## NeSrTa2O6 (P4/mmm)
HSE results
calculated band gap: 3.60 eV

## BiTeI (C2/m)
G0W0 with spin-orbit coupling results
calculated band gap: 1.07 eV
measured: BiTeI (trigonal layered ambient-pressure phase, P3m1): band gap 0.38 eV

## UWN₂ (Pnma, #62)
r²SCAN results
calculated band gap: 0.00 eV

## BiB₂O₃F₃ (P1, #1)
r²SCAN results
calculated band gap: 5.88 eV